First-principles data

We ran PET-OMat-S+D3(BJ) (machine-learned potential) on C10H8N2S2 in P21/c and found that its volume is 10.4 Å^3/atom. In the lab, it shows a volume of 10.94 Å³/atom (153 K, diffraction). We ran PBEsol on Pb2Cr3As2O2 in I-4m2, No. 119 (-1% biaxial strain in the (001) plane) and found that its volume is 16.5 Å^3/atom. When Pt5SSe8Te in P3m1, No. 156 (+1% biaxial strain in the (0001) plane) is calculated with r2SCAN+D3(BJ), the cell length a is 3.782 Å, the density ρ is 9.322 g/cc, the mean NN distance is 2.526 Å, the d_min(Te–first shell) is 2.621 Å, the maximum first-shell bond length around tellurium is 2.621 Å and the (0001) out-of-plane strain is -2.293 %. When C in Fd-3m is calculated with r²SCAN, the ΔE (vs. C2/m phase) is -177.8 meV/atom. We ran AM05+SOC on MnSi2 in Fm-3m, No. 225 and found that its magnetization M is 0.53 μB/atom. We ran PBEsol on La4Tl3 in R-3, No. 148 and found that its frequency of the lowest Γ-point optical mode (negative values denote imaginary frequencies) is -58.92 cm⁻¹. We ran LDA on PdAu2F5 in C2/m, No. 12 (remark: doubtful) and found that its average DOS within approximately ±0.2 eV of the Fermi level is 0.329 states/eV per atom. We ran r2SCAN+D3(BJ) on Ga2Se2Te in I4_1md, No. 109 (+1.5% biaxial strain in the (001) plane, other dimensions held) (remark: doubtful) and found that its hole conductivity effective mass (directional harmonic mean) is 0.555 m0. We ran vdW-DF-C09 on KYNb2O6 in I-42m, No. 121 and found that its volume is 12.4 Å^3/atom. When Ba2FePbF6 in P4/mmm, No. 123 is calculated with HSE06, the calculated electronic band gap is 0.00 eV. When InN in F-43m (at 5 GPa) is calculated with optB86b-vdW, the volume is 15.3 Å^3/atom. Measurements on InN (P63mc) at ambient pressure find a volume of 15.39 Å³/atom (diffraction). When ZnTiF6 in Fm-3m, No. 225 is calculated with AM05, the E_form is -3.06 eV/atom. When Cr2AgS4 in Fd-3m, No. 227 (spins tetrahedral) is calculated with HSE06, the calculated electronic band gap is 0.00 eV. When C6H4ClNO2 in P1, No. 1 (at 2 GPa) is calculated with r2SCAN+D3(BJ), the frequency of the lowest Γ-point optical mode (negative values denote imaginary frequencies) is 84.35 cm⁻¹. When Cu2HgSiO4 in Pmn2_1, No. 31 is calculated with r²SCAN, the calculated electronic band gap is 0.00 eV. When VPd2Au in R-3m is calculated with LDA, the average DOS within approximately ±0.2 eV of the Fermi level is 0.919 states/eV per atom and the average Fermi velocity is 4.015 10⁵ m/s. We ran r²SCAN on Fe5Ni6Al in Immm, No. 71 (+0.75% uniaxial strain along [001]) and found that its average DOS within approximately ±0.4 eV of the Fermi level is 0.585 states/eV per atom, its electron spin polarization in an energy window around E_F is -48.59 % and its max. atomic spin moment m_s is 2.946 μ_B. We ran r²SCAN on CsMnFeO6 in P-31c (remark: not the ground state) and found that its calculated electronic band gap is 0.43 eV. When MgZnSiAl2 in I4mm, No. 107 is calculated with r²SCAN, the average DOS within approximately ±0.2 eV of the Fermi level is 0.291 states/eV per atom. When FeN3O3Br in P63mc (at 2 GPa) is calculated with rVV10 (remark: doubtful), the hole conductivity effective mass (directional harmonic mean) is 2.539 m0. When SrPdNi4 in P-6m2, No. 187 is calculated with r²SCAN, the E_form is -0.06 eV/atom. When NaIBr in Cm, No. 8 is calculated with HISS, the calculated E_g^dir is 1.964 eV. We ran HSE06 on L12 Fe3Ga (spins parallel) and found that its average DOS within approximately ±0.2 eV of the Fermi level is 0.374 states/eV per atom, its electron spin polarization in an energy window around E_F is -20.37 % and its max. atomic spin moment m_s is 2.838 μ_B. Measurements on Fe3Ga (Fm-3m) find an ordered moment of 1.5 μB (for Fe, 298 K, site A). We ran PBEsol on Mg2PN3 in Cmc2_1, No. 36 (-1.2% uniaxial strain along [010]) and found that its volume is 10.8 Å^3/atom. Experimentally, unstrained Mg2PN3 (Cmc21) has a volume of 10.87 Å³/atom (diffraction). We ran HSE06 on Ga4Al2AsSb5 in C2, No. 5 (+1% biaxial strain in the (001) plane) and found that its maximum first-shell bond length around antimony is 2.681 Å and its (001) out-of-plane strain is -0.689 %. We ran HSE06 on CdHg3Zn4Se8 in P3m1, No. 156 (-1.6% biaxial strain in the (10-10) plane) and found that its calculated E_g^dir is 0.703 eV, its strain energy is 3.779 meV/atom and its mean in-plane normal stress in the tension-positive convention is -1.446 GPa. When Mg2MnN3 in P-1, No. 2 is calculated with PBEsol+DMFT, the largest persistent d-electron local moment in the paramagnet is 0.789 μ_B, the largest instantaneous d-shell moment m_inst is 1.952 μ_B and the mass enhancement factor is 2.092. When TiMoTaC3 in P3m1, No. 156 is calculated with PBEsol, the E_form is -0.54 eV/atom. When CaTiNb2O8 in I-4m2, No. 119 is calculated with MACE-MPA-0 (machine-learned potential) (remark: without LO-TO splitting), the ω_max(Γ) is 897 cm⁻¹. We ran SG4 on La2Y2In2O in I4/mmm (remark: doubtful: the average over energy may be far from the value at the Fermi level itself, and can even change the other way) and found that its average DOS within approximately ±0.2 eV of the Fermi level is 0.676 states/eV per atom. When Ba2Pt4Sn3Bi in P-4m2, No. 115 is calculated with MS1, the E_form is -0.80 eV/atom. We ran r2SCAN+SOC on Ce2Ru2Al2C in C2/m, No. 12 and found that its average DOS within approximately ±0.2 eV of the Fermi level is 1.371 states/eV per atom, its max. atomic spin moment m_s is 0.683 μ_B and its largest single-atom μ_orb (magnitude) is 0.248 μ_B.